{"compound": "zinc-blende FeN", "method": "DFT-PBEsol", "V/N [A^3/atom]": 9.1, "lab value": "volume 9.99 Å³/atom (diffraction)"}
{"compound": "NdZr3Ta2", "space_group": "P-3m1", "method": "DFT (r2SCAN)", "V/N [A^3/atom]": 22.8}
{"compound": "Hg4SiO4", "space_group": "I41/a", "method": "r²SCAN+rVV10", "V/N [A^3/atom]": 17.2}
{"compound": "NaMnCrTe3", "space_group": "P-6c2", "method": "DFT (r2SCAN)", "V/N [A^3/atom]": 25.6}
{"compound": "Zn2AlO2(AsO4)", "space_group": "Pbcm", "method": "r²SCAN+rVV10", "V/N [A^3/atom]": 10.4}
{"compound": "RuVO5", "space_group": "C2/c", "method": "r²SCAN+rVV10", "V/N [A^3/atom]": 13.8}
{"compound": "Li2Cu2O3", "space_group": "I4/mmm", "method": "DFT (r2SCAN)", "V/N [A^3/atom]": 9.0}
{"compound": "YHfGe2N5", "space_group": "Pmc21", "method": "DFT (r2SCAN)", "V/N [A^3/atom]": 12.9}